Computed values

With PBE+D3(BJ), we obtain for a neutral chlorine monovacancy (V_Cl) (site 2 of 3) in Ca6PBiCl6 (space group P4/mmm, #123) (28-atom cell, μi = μi(pure element)) (remark: doubtful: it includes the strain energy of another functional's geometry) a formation energy of 4.90 eV. With LDA, we obtain for ordered HgSe0.125S0.375Te0.5 (space group P3m1, #156) a formation energy of -0.14 eV per atom. When Cu2O (cuprite, Pn-3m) is measured, the electron affinity is 3.1 eV (300 K, approximate value). With PBE+rVV10L, we obtain for a (111)-oriented surface of cuprite Cu2O (film 9.8 angstroms in thickness) an electron affinity χ of 4.32 eV. With PBEsol, we obtain for a (110)-oriented surface of Heusler AlCu2Zr (space group Fm-3m, #225) (film 8.7 angstroms in thickness) a work function Φ of 4.39 eV. Calculations on a neutral selenium-on-manganese antisite defect (Se_Mn) in ordered MnTe0.5Se0.5 (space group R-3m, #166) (28-atom cell, μi = μi(pure element)) with PBEsol (remark: doubtful) yield a formation energy of 0.36 eV. Experiment gives bulk SiO2 (P42/mnm) an optical gap of 8.75 eV (single crystal, 290 K, optical absorption threshold). With HSE06@PBE, we obtain for a (110)-oriented surface of stishovite (SiO2) (film 14.8 angstroms in thickness) a calculated lowest direct bandgap of 5.903 eV. With PBE+D3(BJ), we obtain for ordered AlSb0.5As0.5 (space group P4mm, #99) a mean atomic volume of 23.2 A^3/atom. Calculations on neutral boron at an interstitial site (B_i) in WC-type NbN (calculated in a cell of 36 atoms) with r²SCAN yield a density of electronic states g(E) within roughly 0.4 eV on either side of the Fermi level of 0.191 states/eV per atom. With r²SCAN, we obtain for a neutral zinc monovacancy (V_Zn) in Zn2Pt (space group Fm-3m, #225) (calculated in a cell of 24 atoms) a density of electronic states g(E) within roughly 0.4 eV on either side of the Fermi level of 0.276 states/eV per atom. With PBE, we obtain for ordered Hf0.5Ti0.5Si2 (space group Amm2, #38) a cell length a of 3.621 Å, a lattice constant b of 3.619 Å, a lattice constant c of 14.16 Å, a calculated density of 6.063 g/cm³, an avg. NN distance rNN of 2.542 Å and a shortest nearest-neighbor distance of 2.413 Å. With r²SCAN, we obtain for a neutral silicon monovacancy (V_Si) in 3C-SiC (space group F-43m, #216) (C-rich limit, 54-atom supercell) (remark: doubtful: it includes the strain energy of another functional's geometry) a formation energy of 7.11 eV. Calculations on Zr3TiC4 (space group Pm-3m) with PBEsol yield a density of electronic states g(E) within roughly 0.4 eV on either side of the Fermi level of 0.163 states/eV per atom.